AlIn₂P₂As in P3m1, (0001)-plane biaxial strain: -3%
functional: DFT (PBE)
atomic volume: 24.3 Å^3/atom

ordered W₀.₅Mo₀.₅O₃ in Pmc2₁, (001)-plane biaxial strain: +1.5%
functional: rev-vdW-DF2
atomic volume: 12.8 Å^3/atom

Al₈IrCoRh₂Ru₄ in Cmmm
functional: SevenNet-l3i5 (machine-learned potential)
atomic volume: 13.5 Å^3/atom

B2 AgLi
functional: vdW-DF-C09
atomic volume: 15.0 Å^3/atom
experiment: volume = 15.90 Å³/atom (diffraction)

Si7C4Ge3 in Imm2, -3% biaxial strain in the (001) plane
functional: MACE-MPA-0 (machine-learned potential)
remark: doubtful: it relaxed to a cell whose proportions differ from the given one's by over 8%
atomic volume: 13.8 Å^3/atom

NbSi₄C₃Ge₂ in P3m1, external pressure of 9 GPa
functional: DFT (PBEsol)
atomic volume: 12.9 Å^3/atom

In₂Sc₅N₇ in R3̄m
functional: WC
atomic volume: 11.7 Å^3/atom

TiZrPb₂O₆ in Pmm2, (010)-plane biaxial strain: +1%
functional: DFT (PBE)
atomic volume: 14.5 Å^3/atom

GeZrN₂ in P6̄m2
functional: r²SCAN+SOC
atomic volume: 12.8 Å^3/atom

Al₈ZrBa in C2/m, +1.2% uniaxial strain parallel to [010]
functional: DFT (PBEsol)
atomic volume: 20.5 Å^3/atom

L12 Rh₃Ta
functional: DFT (PBE)
atomic volume: 14.7 Å^3/atom
experiment: volume = 14.38 Å³/atom (diffraction)

Zn₂NiAu in Fm3̄m
functional: DFT (PBEsol)
atomic volume: 13.5 Å^3/atom